Simulation summary

## Pt4Si4TiZr3 [Pm, #6]
PET-MAD-S 1.6 (machine-learned potential) results
remark: without LO-TO splitting
ω_max(Γ): 388 cm^-1

## Sr2BiTaO6 [Pmm2], at 6 GPa
PW91 results
calculated direct band gap: 2.254 eV

## GeO6SiZr [P2, #3], under an applied pressure of 10 GPa
HSE06@PBE results
calculated direct band gap: 6.502 eV

## Ni3Pd [P4/mmm, #123], ε_[110] = -1.2%, uniaxial
MEAM (force field) results
volume: 12.0 Å3/atom

## O2Ti-II, uniaxial [010] strain of +2%, laterally clamped
vdW-DF-cx results
directionally averaged hole effective mass (harmonic mean): 1.147 m₀
measured: unstrained O2Ti (anatase, I41/amd): hole mass = 0.8 m_e (298 K)

## Ba2VTaO6 [P4/mmm]
MACE-MPA-0 (machine-learned potential) results
c44: 84.38 GPa

## Zr2TiGeO8 [Cm], +3% biaxial strain in the (100) plane, other dimensions held
LDA results
remark: doubtful
directionally averaged hole effective mass (harmonic mean): 8.001 m₀

## α-PbO [P4/nmm], -1% biaxial strain in the (001) plane
PBE+D3(BJ) results
volume: 20.1 Å3/atom
measured: unstrained PbO (P4/nmm): volume = 19.68 Å³/atom (77 K, diffraction)

## rammelsbergite (As2Ni) [Pnnm, #58], ε_[010] = +3.6%, uniaxial
PBEsol results
cell parameter a: 4.663 Å
b-axis lattice constant: 5.961 Å
unit-cell parameter c: 3.517 Å
crystallographic density Dx: 7.086 g/cm3
mean NN distance: 2.375 Å
minimum first-shell distance around Ni: 2.375 Å
measured: As2Ni (Pnnm): a = 4.758, b = 5.795, c = 3.545 Å (diffraction, on the paper's own axes); unstrained As2Ni (rammelsbergite, Pnnm): density = 7.1 g/cm³ (specific gravity of natural mineral, ±0.1)

## trigonal Te, (0001) biaxial strain, ε = -1%
PBEsol results
volume: 31.3 Å3/atom
measured: unstrained Te (P3121): volume = 33.99 Å³/atom (diffraction)

## CdSSeZn [P3m1, #156], (0001) biaxial strain, ε = -1.5%
LDA results
calculated band-gap energy: 0.50 eV
measured: Cd0.5Zn0.5S0.5Se0.5 (wurtzite, P63mc): band gap = 2.45 eV (film, 300 K, optical transmission)

## GaInPSb [Pm, #6]
PET-OMat-S (machine-learned potential) results
volume: 28.1 Å3/atom

## tetragonal Si3Ta5, (001) biaxial strain, ε = +1.6%
PBEsol results
volume: 15.9 Å3/atom
measured: unstrained Si3Ta5 (I4/mcm): volume = 15.44 Å³/atom (diffraction)

## RbN2 [I4/mmm], +0.75% biaxial strain in the (100) plane
PET-OMat-S (machine-learned potential) results
E_strained − E_unstrained: 0.346 meV per atom
mean biaxial stress (tension positive): 0.276 GPa

## Al5As6Ga [Pmm2, #25]
PBEsol results
calculated band-gap energy: 1.32 eV

## BiSbTe3, 2D sheet
GLLB-SC results
calculated direct band gap: 1.660 eV

## GaGeSbTe4, 2D sheet
r2SCAN results
electronic density of states at the Fermi level N(EF): 0.400 states/eV per atom

## Ga4InN6Y [Cm, #8], (010) biaxial strain, ε = +2.4%
PET-MAD-S 1.6+D3(BJ) (machine-learned potential) results
E_strained − E_unstrained: 13.09 meV per atom
mean biaxial stress (tension positive): 6.783 GPa

## KAuS [Cmcm]
LDA (VWN) results
directionally averaged hole effective mass (harmonic mean): 0.806 m₀

## Mo3N4V [P2/m, #10], using the NbMo3N4 cell parameters
LDA results
mean density of states in a window of roughly ±0.2 eV centred on EF: 0.551 states/eV per atom

## Cd2SSe [R3m, #160]
PBE results
cell parameter a: 4.287 Å
unit-cell parameter c: 21.04 Å
crystallographic density Dx: 4.996 g/cm3
mean NN distance: 2.598 Å

## AsGaInN [R3m, #160]
PBEsol results
formation energy: 0.21 eV/atom

## Si2TiZr [Cmmm, #65]
PET-MAD-S 1.6 (machine-learned potential) results
remark: without LO-TO splitting
ω_max(Γ): 341 cm^-1

## CdPbTe2 [P3m1, #156]
PBEsol results
crystallographic density Dx: 6.095 g/cm3
mean NN distance: 2.871 Å
cell parameter a: 4.566 Å
unit-cell parameter c: 8.675 Å
average nearest-neighbor distance at the 4-coordinate Pb site: 3.130 Å

## Hf3W3Zr2C4 [P3m1]
r2SCAN results
mean density of states in a window of roughly ±0.4 eV centred on EF: 0.599 states/eV per atom

## MgTe2Zn [P3m1, #156]
PET-OMat-S (machine-learned potential) results
volume: 32.0 Å3/atom

## H3MnNa [Pm-3m, #221], (111) biaxial strain, ε = +1.5%
PBE results
remark: not the ground state
calculated band-gap energy: 0.39 eV

## Mo4AlS8 [F-43m], at 1.5 GPa
PBEsol results
volume: 17.1 Å3/atom
measured: Mo4AlS8 (F-43m) at ambient pressure: volume = 17.65 Å³/atom (diffraction)

## CuNiTi2 [P2_1/m, #11], ε_[001] = +1.5%, uniaxial
MACE-MPA-0 (machine-learned potential) results
E_strained − E_unstrained: 1.599 meV per atom
longitudinal stress in uniaxial tension (+) or compression (−): 2.429 GPa

## AsGa4PSb2 [Pm, #6], ε_[100] = +1.2%, uniaxial
PBEsol results
volume: 25.1 Å3/atom

## AgAu2In [F-43m]
MACE-MPA-0 (machine-learned potential) results
volume: 19.0 Å3/atom

## CrN [I4/mmm, #139]
PBEsol results
mean density of states in a window of roughly ±0.4 eV centred on EF: 0.793 states/eV per atom
Voigt–Reuss–Hill shear modulus: 142.6 GPa
polycrystalline Young's modulus (Hill): 363.7 GPa
ν_VRH: 0.276
longitudinal wave speed cL in a polycrystal: 8.413 km/s
polycrystalline transverse sound velocity: 4.683 km/s
measured: CrN (Fm-3m): Young's modulus = 400 GPa (298 K), Poisson's ratio = 0.22 (film)